First-principles data

Li8PuO6 (R-3, #148) | r2SCAN shifted to the HSE06 gap | n(E ⊥ c) at 589 nm: 1.74 | index of refraction along c at a wavelength of 589 nm: 1.81
MnCo3 (Immm, #71) | DFT (r2SCAN) | stiffness coefficient c11: 277 GPa | stiffness coefficient c12: 128 GPa | stiffness coefficient c13: 132 GPa | stiffness coefficient c22: 359 GPa | stiffness coefficient c23: 55.1 GPa | stiffness coefficient c33: 360 GPa
BaSbS2F (P-1, #2) | r2SCAN+rVV10 | band gap pressure coefficient: -122 meV/GPa | theoretical band-gap deformation potential dE_g/d ln V: 3.43 eV | theoretical derivative of the smallest direct gap with respect to ln V: 2.64 eV | bulk modulus of elasticity: 28.1 GPa
BaWO4 (I41/amd) | r2SCAN shifted to the HSE06 gap | n∞: 1.78 | high-frequency dielectric constant: 3.18 | index of refraction at 589 nm: 1.81 | Δn (long-wavelength limit): 0.078 | double refraction for 589 nm light: 0.083 | Abbe's number: 42; vs lab value: BaWO4 (I41/a): refractive index = 1.84
LaGa3Al (I4mm, #107) | DFT (r2SCAN) | cell volume per atom: 20.7 Å³ per atom
La2PdZn4Si3 (P-4m2, #115) | DFT (r2SCAN) | N_5d(EF) of La in states/(eV·La atom): 0.80 | N_4f(EF) of La in states/(eV·La atom): 0.071 | N_4d(EF) of Pd in states/(eV·Pd atom): 0.20 | N_3d(EF) of Zn in states/(eV·Zn atom): 0.012 | N_3p(EF) of Si in states/(eV·Si atom): 0.23
MgBeS2 (P-4m2, #115) | r2SCAN shifted to the HSE06 gap | n∞: 2.10 | high-frequency dielectric constant: 4.40 | index of refraction at 589 nm: 2.15 | Δn (long-wavelength limit): 0.004 | double refraction for 589 nm light: 0.004 | Abbe's number: 28
CuPdF4 (Pnc2) | r2SCAN+U | Cu–F nearest-neighbor distance: 1.92 Å | Pd–F nearest-neighbor distance: 2.15 Å